Calculated properties

When Sr2OSe in P4/nmm is calculated with HSE06, the calculated bandgap energy is 3.42 eV.
When LaPdPO in P4/nmm, no. 129 is calculated with r²SCAN, the calculated bandgap energy is 0.00 eV.
When La<sub>2</sub>Zn<sub>3</sub>Ga<sub>5</sub> in Ibam, no. 72 is calculated with r²SCAN, the calculated bandgap energy is 0.00 eV.
We ran GW (G0W0@r2SCAN) on MgSiAsP in I2<sub>1</sub>2<sub>1</sub>2<sub>1</sub>, no. 24 and found that its calculated bandgap energy is 2.24 eV.
When EuMg<sub>2</sub>Bi<sub>2</sub> in P-3m1, no. 164 is calculated with HSE06, the calculated bandgap energy is 0.98 eV. When it is measured, the band gap is 0.3 eV (powder, thermal gap from Arrhenius fit of intrinsic resistivity).
We ran r2SCAN+U on Cr(SeO<sub>3</sub>)F in P-1, no. 2 and found that its calculated bandgap energy is 2.78 eV.
When MnZr2S4 in Cm is calculated with HSE06, the calculated bandgap energy is 0.00 eV.
When Ce<sub>3</sub>GaS<sub>6</sub> in Cmc2<sub>1</sub>, no. 36 is calculated with r²SCAN, the calculated bandgap energy is 0.70 eV.
We ran HSE06 on RhRuO4 in P21/c and found that its calculated bandgap energy is 0.08 eV.
We ran r2SCAN+rVV10 on C<sub>26</sub>H<sub>22</sub>Br<sub>2</sub>N<sub>2</sub>O<sub>4</sub> in P-1, no. 2 and found that its calculated bandgap energy is 3.66 eV.
We ran HSE06 on Ba2SnSb2 in Immm and found that its calculated bandgap energy is 0.00 eV.
When KSn3As3 in Pnma is calculated with HSE06, the calculated bandgap energy is 0.87 eV.
We ran HSE06 on CuHgMn2O6 in C2/m and found that its calculated bandgap energy is 2.26 eV.
When Ta3MoMn2 in P4/mmm is calculated with r²SCAN, the calculated bandgap energy is 0.00 eV.
When C20H20N2NiO10 in P-1 is calculated with HSE06, the calculated bandgap energy is 3.66 eV.
We ran HSE06 on RbK2PdF5 in P4/mbm and found that its calculated bandgap energy is 4.70 eV.
When CoTi4(PO4)6 in R-3 is calculated with HSE06, the calculated bandgap energy is 4.33 eV.
When C30H22Fe2N4O4 in P-1 is calculated with HSE06, the calculated bandgap energy is 4.74 eV.
We ran HSE06 on KCd<sub>4</sub>As<sub>3</sub> in R-3m, no. 166 and found that its calculated bandgap energy is 0.08 eV.
When RaCrN2 in Cmce is calculated with r²SCAN, the calculated bandgap energy is 0.00 eV.
When Ca<sub>2</sub>PtSn in P2<sub>1</sub>/m, no. 11 is calculated with HSE06, the calculated bandgap energy is 0.00 eV.
We ran HSE06 on Li<sub>2</sub>ScUS<sub>4</sub> in P2/m, no. 10 and found that its calculated bandgap energy is 0.00 eV.
When FrK<sub>2</sub>Ag<sub>3</sub>P<sub>2</sub> in R-3m, no. 166 is calculated with HSE06, the calculated bandgap energy is 1.59 eV.
We ran HSE06 on YFeO<sub>3</sub> in R-3c, no. 167 and found that its calculated bandgap energy is 3.72 eV. In the lab, YFeO3 (Pnma) shows a band gap of 2.6 eV.